Simulation summary

When monoclinic S1 Se4 Te1 Ti3 (space group Cm, #8) is calculated with rev-vdW-DF2, the mean atomic volume is 22 A^3/atom.

When trigonal Ba7 Ca1 Sr4 (space group P-3m1, #164) is calculated with DFT (r2SCAN), the mean atomic volume is 60 A^3/atom.

When Au8In (space group C2/m) is calculated with PET-MAD-S 1.6 (machine-learned potential), the mean atomic volume is 18 A^3/atom.

We ran DFT (r2SCAN) on monoclinic Ag4 Cu1 Ni4 (space group C2/m, #12) and found that its mean atomic volume is 14 A^3/atom.

When tetragonal As1 Co2 P1 Sr1 (space group I4mm, #107) is calculated with MACE-MPA-0 (machine-learned potential), the mean atomic volume is 17 A^3/atom.

We ran mBEEF on tetragonal I3 Li2 Tl1 (space group P-4m2, #115) and found that its mean atomic volume is 35 A^3/atom.

Experimentally, MgAl2S4 (Pnma) has a volume of 19.10 Å³/atom (diffraction). We ran hybrid DFT (HSE06) on tetragonal magnesium thioaluminate (space group I-42m, #121) and found that its mean atomic volume is 22 A^3/atom.

We ran DFT-PBEsol on tetragonal Bi4 Sc5 Sn1 (space group I4/m, #87) and found that its mean atomic volume is 26 A^3/atom.